Formula & Symmetry & System & Method & Remark & Result & observed \\
\hline
NbSnTiS₆ & Cm & at the lattice parameters of TiSnNbSe₆ & rev-vdW-DF2 & doubtful & density of states within about 0.2 eV of the Fermi level 0.355 states/eV per atom & - \\
GaSnAg₄La₂ & R3̄m & - & GGA-PBE & - & density of states within about 0.2 eV of the Fermi level 0.288 states/eV per atom & - \\
WNiAl3 & I4mm & at 5 GPa & GGA-PBE & - & density of states within about 0.2 eV of the Fermi level 0.622 states/eV per atom & - \\
Mo₂WC₃ & P6̄m2 & - & GGA-PBEsol & - & density of states within about 0.2 eV of the Fermi level 0.192 states/eV per atom; shear modulus (Hill average) 267.8 GPa; Young's modulus (Hill average) 652.0 GPa; elastic constant C11 676.8 GPa; elastic constant C12 235.6 GPa; elastic constant C13 183.3 GPa & - \\
Ga₃InN₃Sb & Pmm2 & +1.6% [100] uniaxial strain & GGA-PBE & - & density of states within about 0.2 eV of the Fermi level 0.135 states/eV per atom; energy relative to the unstrained cell 1.362 meV/atom; uniaxial stress, positive in tension 1.837 GPa & - \\
PdRuGe₂ & Pmc2₁ & - & GGA-PBEsol & - & density of states within about 0.2 eV of the Fermi level 0.186 states/eV per atom & - \\
Al₅PtCo & Cm & - & GGA-PBE & - & density of states within about 0.2 eV of the Fermi level 0.403 states/eV per atom & - \\
AgMo & Cmmm & +1% equibiaxial strain in (100) & GGA-PBE & - & density of states within about 0.2 eV of the Fermi level 0.715 states/eV per atom; mean Fermi velocity 5.438 10⁵ m/s; energy relative to the unstrained cell 0.387 meV/atom; mean in-plane stress, positive in tension 0.439 GPa & - \\
NiHgAs & P4/nmm & at 1.5 GPa & GGA-PBE & doubtful & density of states within about 0.2 eV of the Fermi level 0.592 states/eV per atom & - \\
TaHfIn₂Si₂ & P3̄m1 & - & LAK & - & density of states within about 0.2 eV of the Fermi level 0.351 states/eV per atom & - \\
InNiCo₂ & I4/mmm & - & revPBE & - & density of states within about 0.2 eV of the Fermi level 1.318 states/eV per atom; mean Fermi velocity 2.234 10⁵ m/s; spin polarisation near the Fermi level -73.73 %; largest spin moment on one atom 1.510 μB & - \\
WHfSi₂ & P4/mmm & - & GGA-PBEsol & - & density of states within about 0.2 eV of the Fermi level 0.623 states/eV per atom; mean Fermi velocity 3.856 10⁵ m/s & - \\
palladium dibromide & - & 2D sheet & GGA-PBE & - & density of states within about 0.2 eV of the Fermi level 2.389 states/eV per atom & - \\
Ru & Im-3m & - & r²SCAN & - & density of states within about 0.2 eV of the Fermi level 1.806 states/eV per atom; mean Fermi velocity 3.931 10⁵ m/s & - \\
Co2PBr & P-6m2 & -1% biaxial strain in the (0001) plane & GGA-PBE & doubtful & density of states within about 0.2 eV of the Fermi level 0.463 states/eV per atom & - \\
dicobalt germanide & P6₃/mmc & at 15 GPa & GGA-PBEsol & - & density of states within about 0.2 eV of the Fermi level 0.932 states/eV per atom & - \\
TiMoS4 & Pm & - & LDA (VWN) & - & density of states within about 0.2 eV of the Fermi level 0.585 states/eV per atom & - \\
PtNiSe₂ & P3̄m1 & at the lattice parameters of ZnPtSe₂ & GGA-PBE & - & density of states within about 0.2 eV of the Fermi level 0.838 states/eV per atom; mean Fermi velocity 3.965 10⁵ m/s & - \\
PbTa4C4Sn & P3m1 & - & r²SCAN & - & density of states within about 0.2 eV of the Fermi level 0.184 states/eV per atom & - \\
AuCo₂ & I4/mmm & - & GGA-PBEsol & - & density of states within about 0.2 eV of the Fermi level 0.879 states/eV per atom; mean Fermi velocity 3.413 10⁵ m/s; spin polarisation near the Fermi level -66.83 %; largest spin moment on one atom 1.746 μB & - \\
Ga₂La & P6/mmm & +0.5% equibiaxial strain in (0001) & r²SCAN & - & density of states within about 0.2 eV of the Fermi level 0.454 states/eV per atom; mean Fermi velocity 5.226 10⁵ m/s; energy relative to the unstrained cell 0.702 meV/atom; mean in-plane stress, positive in tension 0.906 GPa & - \\
PbSi₃C₂Ge₂ & Cm & - & GGA-PBEsol & - & density of states within about 0.2 eV of the Fermi level 0.241 states/eV per atom & - \\
CuY₂O₄ & I4/mmm & at 4 GPa & GGA-PBEsol & doubtful & density of states within about 0.2 eV of the Fermi level 0.095 states/eV per atom & - \\
Ti₂MoSi₆ & P3̄m1 & at 5 GPa & r²SCAN & - & density of states within about 0.2 eV of the Fermi level 0.335 states/eV per atom & - \\
Ni₃PdGe₄ & Pm & - & LAK & - & density of states within about 0.2 eV of the Fermi level 0.286 states/eV per atom & - \\
SnMgSTe & P4/mmm & at 4 GPa & r²SCAN & doubtful & density of states within about 0.2 eV of the Fermi level 0.022 states/eV per atom & - \\
ZrNbNi2Si4 & Pmmm & - & GGA-PBEsol & - & density of states within about 0.2 eV of the Fermi level 0.882 states/eV per atom & - \\
TiHfGe₂ & Pmma & +1% equibiaxial strain in (001) & GGA-PBEsol & - & density of states within about 0.2 eV of the Fermi level 0.503 states/eV per atom; energy relative to the unstrained cell 2.138 meV/atom; mean in-plane stress, positive in tension 2.123 GPa & - \\
PdCo & C2/m & - & r²SCAN & - & density of states within about 0.2 eV of the Fermi level 0.859 states/eV per atom; mean Fermi velocity 3.401 10⁵ m/s; spin polarisation near the Fermi level -71.95 %; largest spin moment on one atom 2.189 μB & PdCo (alloy, Fm-3m): ordered moment = 2 μB (for Co, neutron diffuse scattering) \\
CoNiCu2 & Imm2 & -1.5% uniaxial strain along [001] & GGA-PBE & - & density of states within about 0.2 eV of the Fermi level 0.971 states/eV per atom; mean Fermi velocity 2.615 10⁵ m/s; spin polarisation near the Fermi level -64.89 %; largest spin moment on one atom 1.592 μB & - \\
CoPt₃B₄ & Pm & - & PW91 & - & density of states within about 0.2 eV of the Fermi level 0.242 states/eV per atom & - \\
La2Sb & I4/mmm & - & LDA (VWN) & - & density of states within about 0.2 eV of the Fermi level 1.361 states/eV per atom & - \\